First-principles data

| Compound | Symmetry | Case | Functional | Remark | Average volume per atom [Å^3/atom] | expt. |
|---|---|---|---|---|---|---|
| triclinic C6H5ClN2 | P-1, #2 | at 6 GPa | r²SCAN+D3(BJ) | - | 9 | C6H5ClN2 (P-1) at ambient pressure: volume 12.61 Å³/atom (123 K, diffraction) |
| monoclinic Pb6Cd4Se4TeS5 | Pm, #6 | -1.5% uniaxial deformation along [100] | HSE06 | - | 26 | - |
| rhombohedral NiMn2TiO6 | R3, #146 | - | r2SCAN | - | 10 | - |
| WSeTe | P-1 | C2/m order | rev-vdW-DF2 | - | 24 | - |
| Sr3Ga2S6 | I4/mmm | - | vdW-DF | - | 26 | - |
| V4Ru8Ga3Si | Pmmm | -1% uniaxial strain along [010] | PBEsol | - | 13 | - |
| Mg3Cd2HgTe6 | Cm | +1.5% uniaxial strain along [100] | r2SCAN | - | 35 | - |
| tetragonal MoCoNi2 | P4/mmm, #123 | - | PBEsol | - | 11 | - |
| GaO | Imm2 | - | LDA | - | 15 | - |
| monoclinic As2SSe2 | C2/m, #12 | at 2 GPa | r²SCAN+D4 | - | 22 | - |
| rhombohedral Ti2V2C3 | R3m, #160 | at 6 GPa | MACE-MPA-0 (machine-learned potential) | - | 10 | - |
| monoclinic Al2W2O7 | C2/m, #12 | at 5 GPa | HSE03 | doubtful: it relaxed to a cell whose proportions differ from the given one's by over 8% | 10 | - |
| tetragonal WC | P4/nmm, #129 | - | rVV10 | - | 11 | WC (P-6m2): volume 10.38 Å³/atom (diffraction) |
| RhSeSO8 | Cm | - | MACE-MPA-0+D3(BJ) (machine-learned potential) | doubtful: it relaxed to a cell whose proportions differ from the given one's by over 8% | 15 | - |
| tetragonal Y4Pd3Pt | P4/mmm, #123 | - | PBEsol | - | 21 | - |
| tetragonal Mn8Ge | I4/mmm, #139 | - | PBEsol | - | 11 | - |